DFT results

According to r²SCAN, Cs2CuBeF6 (space group R-3m) has an energy of formation of -2.75 eV per atom.
At the r²SCAN level, Tl4(OCN)Cl3 (space group P4mm) shows a density of 6.50 g/cm³, an energy above competing phases of 45 meV/atom and a cohesive energy of 3.66 eV/atom.
According to HSE, RbOH (space group Cmc2_1) has a calculated band gap of 5.43 eV.
At the GGA-PBEsol level, Co3In2Sn (space group P6/mmm) shows an energy of formation of -0.01 eV per atom.
According to r²SCAN+U, FeNbF6 (space group P-1) has a volume of 14.2 Å³ per atom. Measurements on FeNbF6 (P-1) find a volume of 14.43 Å³/atom (diffraction).
According to r²SCAN, U4As3N4 (space group Amm2) has a net moment of 0.54 μB per atom.
According to r²SCAN, YMn6Ge6 (space group P6/mmm) has a density of 7.49 g/cm³, an energy above competing phases of 35 meV/atom, a cohesive energy of 3.88 eV/atom and a states at Fermi level of 0.26 per eV per atom.
According to HSE, PbO2 (space group Pnma) has a calculated band gap of 0.62 eV. Experiment gives PbO2 (β, P42/mnm) an optical gap of 1.7 eV.